{"formula": "Pb1 Se3 Te1", "sg": "R3c, No. 161", "xc": "r2SCAN+rVV10", "calculated Eg [eV]": 0.8}
{"formula": "rock-salt NpN", "expt.": "band gap = 0 eV (NaCl type, metallic, no gap)", "xc": "r²SCAN", "calculated Eg [eV]": 0.0}
{"formula": "Na1 P4 Si3 Sn1", "sg": "C2/m, No. 12", "xc": "HSE", "calculated Eg [eV]": 1.6}
{"formula": "inverse spinel Mg2TiO4", "sg": "Imma, No. 74", "xc": "HSE", "calculated Eg [eV]": 4.5}
{"formula": "Cu1 K1 Pt1", "sg": "Imma, No. 74", "xc": "r2SCAN+rVV10", "calculated Eg [eV]": 0.0}
{"formula": "Se1 Sn1", "sg": "R3m, No. 160", "expt.": "Se1 Sn1 (orthorhombic Pnma layered): band gap = 0.83 eV (295 K, near-infrared absorption spectroscopy)", "xc": "HSE", "calculated Eg [eV]": 0.2}
{"formula": "KMn2F5", "sg": "Cmmm", "xc": "r2SCAN+U", "calculated Eg [eV]": 3.9}
{"formula": "Ir3 Si4", "sg": "Pnma, No. 62", "xc": "r²SCAN", "calculated Eg [eV]": 0.0}